First-principles data

Within PET-MAD-S 1.6 (machine-learned potential), anti-CdCl2-type Cs2O (R-3m) (+2.4% biaxial strain in the (0001) plane, other dimensions held) (remark: doubtful: it relaxed to a cell whose proportions differ from the given one's by over 8%; without LO-TO splitting) is found to have a top zone-centre optical mode of 245 1/cm.

Within HSE06@PBE, Li3Te4TaO12 (P1) (-2.25% biaxial strain in the (001) plane, other dimensions held) is found to have a calculated energy gap of 4.19 eV.

Within DFT-PBEsol, a two-dimensional structure of TaIrTe4 (+0.5% biaxial strain in its plane) (remark: doubtful: the gap is so narrow that the bands may be crossed or inverted) is found to have a calculated Eg^dir of 0.068 eV.

BiPb2TaO6 (Pmm2) was studied in MACE-MPA-0 (machine-learned potential) (remark: without LO-TO splitting), where its top zone-centre optical mode equals 791 1/cm.

Within DFT (r2SCAN), W3MoS8 (P-6m2) (-4.5% biaxial strain in the (0001) plane) is found to have a calculated energy gap of 1.10 eV. Experiment gives Mo0.25W0.75S2 (alloy, P63/mmc) an optical gap of 1.9 eV (1 layer, reflectance contrast at room temperature).

Within DFT (r2SCAN), Hf2CrN3 (C2/m) (Immm order) (remark: doubtful: it includes the strain energy of another functional's geometry) is found to have a ΔE vs. C2/c order of -20.39 meV/atom.

A two-dimensional structure of HfZrS4 was studied in optB88-vdW, where its electron affinity (EA) equals 5.54 eV.

SbCrN (P4/nmm) was studied in rSCAN, where its net spin moment equals 0.18 μB per atom.

SnGe (F-43m) was studied in GFN1-xTB (tight binding), where its B0 equals 65 GPa.

A two-dimensional structure of NiCl2 (+2.4% biaxial strain in its plane) was studied in PBE+U, where its ionization potential equals 7.88 eV.

Li4Mg2PbSn (R-3m) (+3% uniaxial strain along [0001]) was studied in DFT-PBE, where its average lateral strain equals -0.141 %.

MoSSe (P-3m1) was studied in PBE+D3(BJ), where its isotropic shear modulus μ (Hill approximation) equals 42.99 GPa, its polycrystalline Young's modulus (Hill) equals 103.8 GPa, its elastic stiffness constant C11 equals 207.3 GPa, its elastic stiffness constant C12 equals 47.16 GPa and its elastic stiffness constant C13 equals 12.35 GPa.

Within PBEsol+D3(BJ), 2H-PbI2 (P-3m1) (-2.4% biaxial strain in the (0001) plane) is found to have a cell volume per atom of 37.4 A^3/atom. As measured, unstrained PbI2 (P-3m1) has a volume of 41.79 Å³/atom (diffraction).

Within PBE+D3(BJ), SnSSe (Cm) (-0.8% biaxial strain in the (001) plane) is found to have a cell volume per atom of 23.9 A^3/atom.

InGaAl2O6 (Cm) (+1.5% biaxial strain in the (100) plane) was studied in HSE06@PBE, where its calculated Eg^dir equals 4.656 eV.

Within DFT-PBEsol, SnCdS2 (P4/mmm) (+2% uniaxial strain along [100]) is found to have a minimum optical phonon frequency ω_min at the Γ point (imaginary modes negative) of 49.31 1/cm.

Zr3GeO8 (Cmmm) was studied in DFT-PBEsol, where its B0 equals 212 GPa.

IrCu3 (I4/mmm) was studied in DFT-PBEsol, where its formation energy equals 0.16 eV atom⁻¹.

Within GLLB-SC, InAl3N4 (P3m1) (at 15 GPa) is found to have an average electron effective mass of 0.36 mₑ.

A two-dimensional structure of ScSbSe2Te (+2% biaxial strain in its plane) was studied in TPSS, where its total energy per atom referenced to zero strain equals 5.225 meV/atom and its avg. in-plane σ2D (tension > 0) equals 1.593 N/m.

Within DFT-PBEsol, WMoN2 (C2/m) (+2.4% uniaxial strain along [010]) is found to have a cell volume per atom of 10.0 A^3/atom.

Within r²SCAN+D3(BJ)-ATM, TaMoS4 (P-6m2) (at 0.5 GPa) is found to have a cell volume per atom of 18.7 A^3/atom.

Within DFT-PBE, NaFeO2 (C2/m) (+0.75% biaxial strain in the (001) plane) is found to have a longest O bond length in the first coordination shell of 2.116 angstrom and a strain perpendicular to the (001) plane of -0.398 %.

Within DFT (r2SCAN), CoNiAl (F-43m) (on the lattice of CoCuAl) is found to have a net spin moment of 0.70 μB per atom.